r2SCAN+U run on Mo2Hg2O7 (space group P2/c) finished: volume per atom = 15.2 Å^3/atom
r2SCAN meta-GGA run on Ti3GeN (space group Cmcm) finished: volume per atom = 13.4 Å^3/atom
r2SCAN+rVV10 run on ScTe2 (space group Immm) finished: volume per atom = 27.0 Å^3/atom
r2SCAN+rVV10 run on monoclinic As2Te3 finished: volume per atom = 29.3 Å^3/atom [experiment: volume = 28.25 Å³/atom (diffraction)]
r2SCAN meta-GGA run on RaPd3P2 (space group C2/m) finished: volume per atom = 19.2 Å^3/atom
r2SCAN meta-GGA run on L12 TaIr3 (space group Pm-3m) finished: volume per atom = 14.8 Å^3/atom [experiment: volume = 14.67 Å³/atom (diffraction)]
r2SCAN meta-GGA run on ordered Ge0.5Si0.5O2 (space group I-4) finished: volume per atom = 15.3 Å^3/atom
r2SCAN meta-GGA run on rock salt GaN (space group Fm-3m) finished: volume per atom = 9.4 Å^3/atom [experiment: GaN (P63mc): volume = 11.52 Å³/atom (diffraction)]
r2SCAN+rVV10 run on NH3 (space group P213) finished: volume per atom = 7.3 Å^3/atom
r2SCAN+rVV10 run on Ag2ZrTeO6 (space group C2/m) finished: volume per atom = 12.2 Å^3/atom
r2SCAN+rVV10 run on InBi4Te7 (space group P-3m1) finished: volume per atom = 34.2 Å^3/atom
r2SCAN meta-GGA run on PbLiCl3 (space group R3c) finished: volume per atom = 24.6 Å^3/atom
r2SCAN meta-GGA run on Mn4N3 (space group I4/mmm) finished: volume per atom = 10.1 Å^3/atom
r2SCAN meta-GGA run on Fe2Sr2Ge2N (space group C2/m) finished: volume per atom = 19.6 Å^3/atom
r2SCAN meta-GGA run on orthorhombic perovskite NbSrO3 finished: volume per atom = 13.1 Å^3/atom [experiment: volume = 13.07 Å³/atom (diffraction)]
r2SCAN+rVV10 run on AgSn2As3 (space group Cc) finished: volume per atom = 27.4 Å^3/atom
r2SCAN meta-GGA run on SrSiF6 (space group R-3m) finished: volume per atom = 11.6 Å^3/atom
r2SCAN meta-GGA run on rutile PdO2 finished: volume per atom = 10.7 Å^3/atom
r2SCAN meta-GGA run on ilmenite NaBiO3 (space group R-3) finished: volume per atom = 14.3 Å^3/atom [experiment: volume = 14.31 Å³/atom (diffraction)]
LAK run on Be2SrP2 (space group P-3m1) finished: volume per atom = 17.7 Å^3/atom
r2SCAN meta-GGA run on Al6Rh5Fe (space group P-3m1) finished: volume per atom = 12.9 Å^3/atom
r2SCAN meta-GGA run on orthorhombic CaVO3 (space group Pnma) finished: volume per atom = 10.7 Å^3/atom
r2SCAN meta-GGA run on ZrSrN2 (space group I41/amd) finished: volume per atom = 14.8 Å^3/atom
r2SCAN meta-GGA run on BaRh2Si9 (space group C2/c) finished: volume per atom = 17.3 Å^3/atom
r2SCAN meta-GGA run on GaMnB (space group Cmmm) finished: volume per atom = 11.7 Å^3/atom
r2SCAN meta-GGA run on Cr2Ta2C3 (space group C2/m) finished: volume per atom = 11.1 Å^3/atom
r2SCAN meta-GGA run on NiTi2B2 (space group P4/mbm) finished: volume per atom = 10.3 Å^3/atom
r2SCAN meta-GGA run on β-CoCsO2 finished: volume per atom = 18.9 Å^3/atom
r2SCAN+rVV10 run on TaTe4 (space group P4/mcc) finished: volume per atom = 29.4 Å^3/atom [experiment: TaTe4 (P4cc): volume = 28.89 Å³/atom (diffraction)]
r2SCAN meta-GGA run on Zr3Sc4O12 (space group P-1) finished: volume per atom = 11.7 Å^3/atom
r2SCAN meta-GGA run on Zr2Hf2O (space group P4/mmm) finished: volume per atom = 18.5 Å^3/atom
r2SCAN meta-GGA run on Co5Mn2SiB2 (space group P4/mbm) finished: volume per atom = 9.8 Å^3/atom